First-principles data

PbCo2F6 [P-31m]
functional: r2SCAN
calculated band gap: 1.80 eV

tetragonal intermetallic BaMn2Pb2 [I4/mmm, #139]
functional: PBEsol+SOC
density of states within about 0.2 eV of the Fermi level: 0.414 states/eV per atom
largest spin moment on one atom: 3.649 μB
largest orbital moment on one atom, in size: 0.077 μB

orthorhombic dicalcium stannate [Pbam, #55]
functional: r2SCAN
calculated smallest direct gap: 3.468 eV
measured: band gap = 5.05 eV

cubic iron germanide (Fe13Ge3) [Pm-3m, #221], biaxially strained by +1.5% in the (001) plane
functional: HSE06
calculated band gap: 0.00 eV

TaVN2 [P-3m1]
functional: PBEsol
volume: 9.6 Å³ per atom

monoclinic NbPt2Se4Te2 [Cm, #8], uniaxial [010] strain of +0.5%
functional: rev-vdW-DF2
volume: 23.3 Å³ per atom

orthorhombic intermetallic Nb2FeCo2 [Immm, #71]
functional: PBEsol
energy of formation: -0.09 eV per atom

rhombohedral NaYSSe [R3m, #160], +1.5% shear deformation between [0001] and [1-100]
functional: HSE06
onset of strong absorption (10 per μm): 3.947 eV
reflectance at 589 nm: 16.36 %
refractive index at 589 nm: 2.359
extinction coefficient at 589 nm: 0.000
refractive index at 193 nm: 2.594
extinction coefficient at 193 nm: 1.145

rhombohedral intermetallic Mn5Al2 [R-3m, #166]
functional: r2SCAN
net moment: 1.25 μB per atom

Cu3Sn2Sb [P4/mmm]
functional: LAK
remark: doubtful
density of states within about 0.2 eV of the Fermi level: 0.389 states/eV per atom

monoclinic C10H9NO2 [P2_1, #4]
functional: r²SCAN+D3(BJ)
remark: doubtful: two programs disagree under rVV10
lattice constant b: 4.331 Å

KFeSe2 [C2/c], -0.75% biaxial strain in the (001) plane
functional: HSE06
net moment: 0.00 μB per atom

rhombohedral boron monoselenide [R-3m, #166]
functional: HSE06+D3
calculated band gap: 2.84 eV

monoclinic Cu2ZnSiSSe3 [Cm, #8]
functional: PBEsol
mean electron mass: 0.10 electron masses

rhombohedral elemental bismuth [R-3m, #166], biaxially strained by +2% in the (10-10) plane
functional: rev-vdW-DF2
calculated band gap: 0.00 eV
measured: unstrained Bi (R-3m): smallest direct gap = 0.01 eV (0 K, L-point gap of a semimetal, indirect band overlap)

W3Pt [Pm-3n]
functional: HSE06
energy of formation: 0.06 eV per atom

orthorhombic intermetallic Rb2CdPb [Cmcm, #63]
functional: LAK
remark: doubtful: it includes the strain energy of another functional's geometry
energy of formation: -0.29 eV per atom

chalcopyrite copper indium ditelluride
functional: PET-OMAD-S+D3(BJ) (machine-learned potential)
elastic constant C44: 25.82 GPa
Poisson's ratio (Hill average): 0.353
longitudinal speed of sound in a polycrystal: 3.530 km/s
transverse speed of sound in a polycrystal: 1.681 km/s
elastic Debye temperature: 184.0 K
measured: Poisson's ratio = 0.313, longitudinal speed of sound = 3.52 km/s (at room temperature, by ultrasonic pulse-echo, on a polycrystal), transverse speed of sound = 1.85 km/s (at room temperature, by ultrasonic pulse-echo, on a polycrystal), Debye temperature = 195 K (chalcopyrite, calorimetric, 0 K value, low-temperature specific heat)

trigonal hafnium titanium bismuth arsenide (Hf3TiBi2As2) [P3m1, #156]
functional: HSE06
density of states within about 0.4 eV of the Fermi level: 0.273 states/eV per atom

trigonal In5AlB2N8 [P3m1, #156], at 3 GPa
functional: r2SCAN
lattice constant a: 3.270 Å
lattice constant c: 21.37 Å
density: 6.164 g/cm³
mean distance to the nearest neighbour: 1.883 Å
mean distance from the In site to its 4 nearest neighbours: 2.098 Å

tetragonal intermetallic BaZn2Bi2 [I4/mmm, #139], uniaxial [110] strain of +0.5%
functional: PBEsol
remark: doubtful: the k-mesh, or the interpolation on it, may be too coarse
energy relative to the unstrained cell: 0.009 meV/atom
uniaxial stress, positive in tension: 0.058 GPa

monoclinic Ti10B5CSi4 [Pm, #6], uniaxial [100] strain of +1%
functional: PBEsol
density of states within about 0.4 eV of the Fermi level: 0.489 states/eV per atom
energy relative to the unstrained cell: 0.466 meV/atom
uniaxial stress, positive in tension: 1.544 GPa

trigonal intermetallic Co8NiIr [P3m1, #156]
functional: r2SCAN
remark: doubtful: it includes the strain energy of another functional's geometry
energy of formation: 0.04 eV per atom

monoclinic Ag4InGaB2S8 [C2, #5]
functional: AM05
mean electron mass: 0.19 electron masses

PdAuIn [I4mm], -1.5% uniaxial strain along [001]
functional: r2SCAN
mean transverse strain: 0.742 %

Ta2NbW5 [Fmm2]
functional: HSE12s+SOC
density of states within about 0.4 eV of the Fermi level: 0.461 states/eV per atom

cubic FrKLuAgCl6 [F-43m, #216]
functional: TM
energy of formation: -1.90 eV per atom

tetragonal perovskite strontium hafnium oxide, ε = +1.5% along [110], all other strain components zero
functional: GLLB-SC
remark: doubtful
hole mass (harmonic mean over directions): 2.580 m_e

tetragonal YSbS [P4/nmm, #129]
functional: rev-vdW-DF2
volume: 24.1 Å³ per atom

cubic intermetallic CaLaGa4 [F-43m, #216]
functional: HSE06
calculated band gap: 0.00 eV

orthorhombic intermetallic PtAgCuAl [Pmmm, #47]
functional: HSE06
remark: doubtful: it includes the strain energy of another functional's geometry
energy of formation: -0.43 eV per atom

La2Sc3LuO9 [P3m1]
functional: HSE06
calculated smallest direct gap: 4.984 eV